Simulation summary

According to PET-OMAD-S (machine-learned potential), hexagonal Pd$_{2}$SeTe in P$\bar{6}$m2 (biaxial ε$_{∥}$ = +1%, (11$\bar{2}$0) plane) has a V/N of 20 Å^3/atom.
At the DFT-PBE level, tetragonal SrLaInO$_{4}$ in I4mm shows a V/N of 16 Å^3/atom.
At the DFT-PBE level, K4ZnBiAs in R3m shows a V/N of 42 Å^3/atom.
At the DFT (LDA) level, orthorhombic RbKAl$_{2}$Br$_{8}$ in Cmmm shows a V/N of 31 Å^3/atom.
Measurements on ZnIn2S4 (Fd-3m) find a volume of 21.21 Å³/atom (diffraction). At the DFT-PBE level, cubic zinc thioindate shows a V/N of 23 Å^3/atom.
Measurements on Li2AuGe (F-43m) at ambient pressure find a volume of 14.68 Å³/atom (diffraction). According to DFT-r2SCAN, Li2AuGe in F-43m (at 4.5 GPa) has a V/N of 14 Å^3/atom.
According to PBE+D3(BJ), Sn4S5Se3 in P3m1 has a V/N of 24 Å^3/atom.
According to DFT (LDA), trigonal InGa$_{3}$S$_{4}$ in P3m1 has a V/N of 22 Å^3/atom.